{"formula": "Ni1.5Fe0.5MnAl", "sg": "I4/mmm", "case": "random mixed crystal", "xc": "DFT-r2SCAN", "average volume per atom [Å3/atom]": 12}
{"formula": "Ti2Co6B", "sg": "Fm-3m", "xc": "DFT-r2SCAN", "average volume per atom [Å3/atom]": 11}
{"formula": "B0.022In0.978As", "sg": "F-43m", "case": "random mixed crystal", "xc": "r2SCAN+rVV10", "average volume per atom [Å3/atom]": 28}
{"formula": "YH2Cl", "sg": "R-3m", "xc": "r2SCAN+rVV10", "average volume per atom [Å3/atom]": 14}
{"formula": "tetragonal palladium monosulfide", "xc": "DFT-r2SCAN", "average volume per atom [Å3/atom]": 17, "expt.": "volume 17.07 Å³/atom (diffraction)"}
{"formula": "Ni2Co3O8", "sg": "C2/m", "xc": "DFT-r2SCAN", "average volume per atom [Å3/atom]": 9}
{"formula": "CdZnGe2As4", "sg": "I-4", "xc": "DFT-r2SCAN", "average volume per atom [Å3/atom]": 24}
{"formula": "CuPt2S4", "sg": "P2/m", "xc": "DFT-r2SCAN", "average volume per atom [Å3/atom]": 18}
{"formula": "Ti4MoC4", "sg": "I4/m", "xc": "DFT-r2SCAN", "average volume per atom [Å3/atom]": 11}
{"formula": "TiN0.267C0.733", "sg": "Fm-3m", "case": "random mixed crystal", "xc": "DFT-r2SCAN", "average volume per atom [Å3/atom]": 10}
{"formula": "Ag2BeSnSe4", "sg": "I-4", "xc": "r2SCAN+rVV10", "average volume per atom [Å3/atom]": 24}
{"formula": "TlCdClF2", "sg": "P4mm", "xc": "r2SCAN+rVV10", "average volume per atom [Å3/atom]": 21}
{"formula": "quadruple perovskite CaPd3V4O12", "xc": "DFT-r2SCAN", "average volume per atom [Å3/atom]": 10, "expt.": "volume 10.14 Å³/atom (300 K, diffraction)"}
{"formula": "Sc0.25Ti0.75Rh3", "sg": "Pm-3m", "case": "random mixed crystal", "xc": "DFT-r2SCAN", "average volume per atom [Å3/atom]": 14}
{"formula": "LaCuSb2", "sg": "P4/nmm", "xc": "r2SCAN+rVV10", "average volume per atom [Å3/atom]": 25}
{"formula": "Y0.5Ga1.5O3", "sg": "C2/m", "case": "random mixed crystal", "xc": "DFT-r2SCAN", "remark": "The cell didn't keep the structure that is given, since its atoms lie 0.33 Å (rms) from their sites, so its values are those of a distorted form", "average volume per atom [Å3/atom]": 12}
{"formula": "Gd0.75Sc1.25O3", "sg": "Ia-3", "case": "random mixed crystal", "xc": "DFT-r2SCAN", "average volume per atom [Å3/atom]": 13}
{"formula": "Cu2ZnSiS4", "sg": "Pmn21", "xc": "DFT-r2SCAN", "average volume per atom [Å3/atom]": 18, "expt.": "volume 18.26 Å³/atom (296 K, diffraction)"}
{"formula": "Sc2Ge1.3Si0.7O7", "sg": "C2/m", "case": "random mixed crystal", "xc": "DFT-r2SCAN", "average volume per atom [Å3/atom]": 12}
{"formula": "SnAs0.267Te0.733", "sg": "Fm-3m", "case": "random mixed crystal", "xc": "r2SCAN+rVV10", "average volume per atom [Å3/atom]": 29}
{"formula": "HgPSe2S", "sg": "P-1", "xc": "r2SCAN+rVV10", "average volume per atom [Å3/atom]": 26}
{"formula": "In4.5Ga2.5Te10", "sg": "R32", "case": "random alloy", "xc": "r2SCAN+rVV10", "average volume per atom [Å3/atom]": 35}
{"formula": "orthorhombic bismuth orthoniobate", "xc": "DFT-r2SCAN", "average volume per atom [Å3/atom]": 14, "expt.": "volume 13.83 Å³/atom (diffraction)"}
{"formula": "UTiSe4", "sg": "P2/m", "xc": "r2SCAN+rVV10", "average volume per atom [Å3/atom]": 26}